r²SCAN+U predicts that CuNiF4 (space group Pc) has an elastic modulus c44 of 58.3 GPa, an elastic modulus c55 of 39.7 GPa, an elastic modulus c66 of 28.0 GPa, an elastic modulus c15 of 13.2 GPa, an elastic modulus c25 of 1.0 GPa and an elastic modulus c35 of 5.5 GPa. DFT-HSE06 gives RaCoOsO6 (space group P312) a calculated minimum direct band gap of 1.95 eV. DFT-r2SCAN predicts that Hf3Fe2Ag (space group P4/mmm) has a net magnetic moment μ of 0.00 μ_B/atom. r²SCAN+rVV10 gives Rb2NaCuCl6 (space group Fm-3m) an effective mass of electrons of 1.50 m0. DFT-r2SCAN predicts that Ti3CAs (space group Cmcm) has a calculated bandgap of 0.00 eV. DFT-r2SCAN predicts that Ta2WRu (space group Fm-3m) has a plasma energy ħω_p of 3.80 eV, an rms electron group velocity at EF of 6.40 ×10⁵ m/s and a resistivity–mean free path product (ρλ) of 23.1 ×10⁻¹⁶ Ω m². DFT-r2SCAN gives Ba3Au4Zn2 (space group C2/m) (remark: metallic, and in good metals electrons carry most of the heat) a B/G ratio of 3.25, a speed of longitudinal sound waves of 2.70 km/s, a transverse elastic wave velocity vt of 1.26 km/s, an average acoustic velocity of 1.42 km/s, a Debye characteristic temperature of 139 K and a minimum lattice thermal conductivity of 0.31 W/mK. DFT-r2SCAN gives Sc2PtAl (space group P4/mmm) an average volume per atom of 18.4 Å³/atom. r²SCAN shifted to the HSE06 gap + spin-orbit coupling gives KLi2AcBi2 (space group P-3m1) an index of refraction at 589 nm for light polarized perpendicular to the c-axis of 3.21 and a nc(589 nm) of 3.20. DFT-r2SCAN gives Mg3HfPt12 (space group P4/mmm) a PDOS(EF) of hafnium 5d orbitals per eV per atom of Hf of 0.25 and a PDOS(EF) of platinum 5d orbitals per eV per atom of Pt of 0.82. DFT-r2SCAN predicts that NiAl5 (space group I4/mcm) has a shear modulus of 59.5 GPa, a Young's modulus of 150 GPa, a lateral contraction ratio ν of 0.26, a ρ_calc of 3.46 g/cm³, a modulus of hydrostatic compression of 104 GPa and an AU of 0.22. DFT-HSE06 gives La2CdRhO6 (space group P21/c) a largest magnitude of the magnetisation integrated over one Rh-centred atomic sphere of 0.59 μB. r²SCAN+rVV10 predicts that K2AgYbCl6 (space group R-3m) has an E(VB) − E(VB−1) in the spin channel of the valence-band maximum of 0.00 eV. r²SCAN+rVV10 gives C6H9N3S3 (space group P63/m) an elastic modulus c11 of 41.0 GPa, an elastic modulus c12 of 8.6 GPa, an elastic modulus c13 of 2.4 GPa, an elastic modulus c33 of 22.8 GPa and an elastic modulus c44 of 0.2 GPa. DFT-r2SCAN gives ScZr2Rh5 (space group Pbam) a position of the reflectivity dip of 460 nm and a reflectance R(λ_dip) of 50 %. DFT-r2SCAN predicts that Ca2La7 (space group P-31m) has an average volume per atom of 40.0 Å³/atom. r²SCAN+rVV10 predicts that C20H14CdN16S2 (space group P-1) has an effective mass of electrons of 3.70 m0. r²SCAN+rVV10 shifted to the HSE06 gap predicts that Cs2KYCl6 (space group P21/c) has an absorption threshold for vertical transitions at α = 1 μm⁻¹ of 6.89 eV, a calculated absorption threshold measured from the band-gap energy of 0.14 eV, an absorption threshold for vertical transitions at α = 10 μm⁻¹ of 7.02 eV, an absorption coefficient at 589 nm from direct transitions of 0.00 per μm and an ideal solar cell efficiency η (thickness L = 0.5 μm, direct absorption) of 0.0 %. In the lab, EuScO3 (Pnma) shows a volume of 12.59 Å³/atom (diffraction). DFT-r2SCAN predicts that perovskite EuScO3 has an average volume per atom of 12.6 Å³/atom. DFT-r2SCAN predicts that MoPt2-type VPt2 (space group Immm) has a reflectance (λ = 450 nm) of 66 %, a reflectance (λ = 550 nm) of 63 %, a reflectance (λ = 633 nm) of 62 % and a reflectance (λ = 650 nm) of 62 %. r²SCAN+rVV10 shifted to the HSE06 gap predicts that KPmSe2 (space group R-3m) (remark: 4f levels left out) has an absorption threshold for vertical transitions at α = 1 μm⁻¹ of 3.32 eV, a calculated absorption threshold measured from the band-gap energy of 0.69 eV, an absorption threshold for vertical transitions at α = 10 μm⁻¹ of 3.43 eV, an absorption coefficient at 589 nm from direct transitions of 0.00 per μm and an ideal solar cell efficiency η (thickness L = 0.5 μm, direct absorption) of 1.6 %. r²SCAN+rVV10 predicts that RaPb2As2 (space group R-3m) has an average volume per atom of 32.7 Å³/atom. r²SCAN+rVV10 shifted to the HSE06 gap predicts that C8H12O4S (space group P21) has an absorption threshold for vertical transitions at α = 1 μm⁻¹ of 5.43 eV, a calculated absorption threshold measured from the band-gap energy of 0.14 eV, an absorption threshold for vertical transitions at α = 10 μm⁻¹ of 6.95 eV, an absorption coefficient at 589 nm from direct transitions of 0.00 per μm and an ideal solar cell efficiency η (thickness L = 0.5 μm, direct absorption) of 0.0 %. DFT-r2SCAN predicts that Sc5Mg2Ir2Pd (space group P4/mbm) has an average volume per atom of 20.7 Å³/atom. r²SCAN+rVV10 gives C12H8AgAsF6N4S (space group P-1) a formation energy of -0.48 eV/atom. r²SCAN+rVV10 gives Y8PtSb3Te4 (space group R-3m) an average volume per atom of 29.0 Å³/atom. DFT-r2SCAN gives YPaN2Se (space group I4mm) an Y-site Vzz of 6.41 ×10²¹ V/m², an EFG asymmetry parameter η at the Y site of 0.00, a Pa-site Vzz of 52.9 ×10²¹ V/m², an EFG asymmetry parameter η at the Pa site of 0.00, a N-site Vzz of 1.23 ×10²¹ V/m² and an EFG asymmetry parameter η at the N site of 0.61. r²SCAN+rVV10 gives Ti2IrSe6 (space group C2/m) an avg. Im ε_inter for λ from 800 to 2500 nm of 10. DFT-r2SCAN predicts that Ca2Ir4GeAs3 (space group P-4m2) has an ε2 at 0.5 eV excluding the intraband (Drude) term of 48, an ε2 at 0.75 eV excluding the intraband (Drude) term of 38, an ε2 at 1 eV excluding the intraband (Drude) term of 42, an ε2 at 1.25 eV excluding the intraband (Drude) term of 31, an ε2 at 1.5 eV excluding the intraband (Drude) term of 23 and an ε2 at 2 eV excluding the intraband (Drude) term of 15. r²SCAN shifted to the HSE06 gap predicts that Bi2SnF8 (space group C2/m) has a n at 589 nm along the indicatrix axis 25° from the crystallographic c axis of 1.88, a RI at 589 nm (along b) of 1.90 and a refractive index n at 12° from [100] (λ = 589 nm) of 1.90. r²SCAN+rVV10 predicts that Sr2YPaP4 (space group P2/m) has an effective mass of electrons of 0.41 m0. DFT-HSE06 gives Ba(H2Se)(SeH)2 (space group Pmc21) a calculated minimum direct band gap of 4.04 eV and a calculated fundamental gap including spin–orbit effects of 3.95 eV.